Calculations on monoclinic NaZnI3 (space group C2/m) with GW (G0W0@r2SCAN) yield a computed VBM–CBM gap of 4.41 eV.
With r2SCAN+SOC, we obtain for orthorhombic LiZr4In (space group Cmmm) a computed VBM–CBM gap of 0.00 eV.
With GW (G0W0@r2SCAN), we obtain for IF5 (space group Cmc21) a computed VBM–CBM gap of 9.01 eV.
Calculations on monoclinic MgAg2SiS2TeSe (space group Cc) with PBEsol (remark: doubtful: the gap is so narrow that the bands may be crossed or inverted) yield a computed VBM–CBM gap of 0.09 eV.
Calculations on cubic sodium uranate(V) (space group Pm-3m) with HSE06 yield a computed VBM–CBM gap of 3.43 eV.
Calculations on monoclinic Zr4AsSe5 (space group C2/m) (+1.2% biaxial strain in the (001) plane) with PBEsol yield a computed VBM–CBM gap of 0.00 eV.
With r2SCANh, we obtain for Ag2HfTeO6 (space group R3) a computed VBM–CBM gap of 2.14 eV.
With HSE06, we obtain for Ge6SnSi3C6 (space group Pm) a computed VBM–CBM gap of 0.92 eV.
With r2SCAN, we obtain for tetragonal Ca4Bi2O (space group I4/mmm) a computed VBM–CBM gap of 1.20 eV.
With PBEsol+D3(BJ), we obtain for β-acetonitrile (C2H3N) (space group Cmc21) (at 3 GPa) a computed VBM–CBM gap of 5.22 eV.
With HSE06, we obtain for trigonal ordered GaP0.375Sb0.625 (space group P3m1) (on the lattice of Ga8As3Sb5) a computed VBM–CBM gap of 0.00 eV.
Calculations on monoclinic Na2ScSbSe4 (space group P2/m) with DD-r2SCANH yield a computed VBM–CBM gap of 1.96 eV.
Calculations on SnCd2S2Se (space group I4mm) (+0.75% biaxial strain in the (110) plane) with HSE06 yield a computed VBM–CBM gap of 0.00 eV.
Calculations on CuC2N3 (space group Cmcm) (-2% uniaxial strain along [001]) with HSE06+D3 yield a computed VBM–CBM gap of 3.97 eV.
With BLYP, we obtain for rhombohedral ordered In0.4Ga0.6N (space group R3m) a computed VBM–CBM gap of 0.35 eV. Experimentally, In0.4Ga0.6N (alloy, P63mc) has a band gap of 2.05 eV (film, optical transmission).
Calculations on orthorhombic IrCuAl (space group Imma) with HISS yield a computed VBM–CBM gap of 0.00 eV.
With r2SCAN, we obtain for rhombohedral Hg4PbTe5 (space group R-3m) a computed VBM–CBM gap of 0.00 eV.
Calculations on orthorhombic NaAgSe (space group Cmme) (on the lattice of NaAgS) with HSE06 yield a computed VBM–CBM gap of 2.94 eV.
Calculations on orthorhombic ordered Cd0.8Zn0.2S0.8Te0.2 (space group Imm2) with HSE06 yield a computed VBM–CBM gap of 1.39 eV.
Calculations on Mg4SSe2Te (space group Ama2) with DD-r2SCANH yield a computed VBM–CBM gap of 3.39 eV.
Calculations on orthorhombic Cd4MgHgSe4Te2 (space group Pmm2) (at 3 GPa) with DD-r2SCANH yield a computed VBM–CBM gap of 1.58 eV.
Calculations on monoclinic NbPt2S4Se2 (space group C2/m) with HSE06+D3(BJ) yield a computed VBM–CBM gap of 0.00 eV.
With LDA, we obtain for tetragonal NiTaF6 (space group I4/mmm) a computed VBM–CBM gap of 0.00 eV.
With PBEsol, we obtain for monoclinic LaAu2GaO4 (space group C2/m) (on the lattice of LaAu2AlO4) a computed VBM–CBM gap of 0.85 eV.
With vdW-DF2, we obtain for monoclinic Hf2VS2Se4 (space group Cm) (+2% biaxial strain in the (001) plane, other dimensions held) a computed VBM–CBM gap of 0.00 eV.
With PBEsol, we obtain for monoclinic CaRu2S5O (space group Cm) (-2% uniaxial strain along [100]) a computed VBM–CBM gap of 0.00 eV.
With HSE06@PBE, we obtain for Cd3ZnS2Se2 (space group P3m1) a computed VBM–CBM gap of 1.52 eV.
Calculations on cubic AgCr4MnSe8 (space group F-43m) with PBEsol yield a computed VBM–CBM gap of 0.00 eV.
Calculations on rhombohedral InZnSb (space group R3m) with LDA yield a computed VBM–CBM gap of 0.00 eV.
With PBE0, we obtain for monoclinic InBiSb2S3Te3 (space group Cm) (Cm order with 67% unlike pairs) a computed VBM–CBM gap of 1.39 eV.
Calculations on hexagonal Sr3PtIn3Sn2 (space group P-62m) (+0.5% uniaxial strain along [0001]) with revTPSS yield a computed VBM–CBM gap of 0.00 eV.
With HSE06, we obtain for rhombohedral V9Nb4 (space group R-3m) a computed VBM–CBM gap of 0.00 eV.